Computed values

crystal	symmetry	case	functional	remark	enthalpy of formation [eV per atom]	observed
Zr2AuGa	I4/mmm	-	hybrid DFT (HSE06)	-	-0.5	-
PdInSn	P42/mmc	-	PET-MAD-S 1.6 (machine-learned potential)	-	-0.5	-
orthorhombic Ta2O5	Cmmm	initial space group Cmmm	hybrid DFT (HSE06)	-	-2.9	Ta2O5 (phase not stated): formation enthalpy = -2040 kJ/mol (298 K)
triclinic ZnInGaTe2S2	P1	-	SOGGA	-	-0.5	-
ThSi2-type BaGe2	I41/amd	-	PET-MAD-S 1.6 (machine-learned potential)	-	-0.6	-
cubic Mo6PtAg	Pm-3	-	hybrid DFT (HSE06)	-	0.2	-
CrB-type NiB	-	-	WC	doubtful: it includes the strain energy of another functional's geometry	-0.3	formation enthalpy = -46 kJ/mol, or -0.2384 eV/atom (quoted from thermochemical reference data)
tetragonal Mg2PtAg	P4/mmm	-	hybrid DFT (HSE06)	-	-0.6	-
Sr2AgAuBi2	Cm	-	DFT (r2SCAN)	-	-0.8	-
tetragonal Rh2CuAl	P4/mmm	-	RPA@r2SCAN	-	-0.5	-
monoclinic Rb2Cd2OSe2	C2/m	-	DFT (PBEsol)	-	-1.0	-
Na3Ag2AuC6	C2/m	-	PET-MAD-S 1.6 (machine-learned potential)	-	0.3	-
monoclinic HgCP2	P21/c	-	rVV10	-	0.6	-
hexagonal CaAlPO	P63mc	-	DFT (r2SCAN)	-	-2.2	-
hexagonal Ta2Ti2VN5	P-6m2	-	SCAN	doubtful: it includes the strain energy of another functional's geometry	-1.4	-
orthorhombic WNbSiGe	Pmm2	-	DFT (r2SCAN)	-	-0.1	-
tetragonal CuRh3	P4/mmm	-	DFT (PBEsol)	-	0.0	-
rhombohedral HfTeH2	R3m	-	RPA@r2SCAN	-	-0.5	-
rhombohedral Mo2SSe2Te	R3m	-	r2SCAN+D3(BJ)	-	-0.7	-
tetragonal CaGa2Te4	P-42m	-	PET-OMat-S (machine-learned potential)	-	-0.6	-
trigonal SrMgO2	P3121	-	hybrid DFT (HSE06)	-	-2.7	-
orthorhombic Mg2Cd2SSe2Te	Amm2	-	DFT (PBEsol)	-	-0.8	-
tetragonal BeZn2CdS4	P-42m	-	DFT (r2SCAN)	-	-1.0	-
orthorhombic Li2SbTe	Amm2	-	DFT (r2SCAN)	-	-0.5	-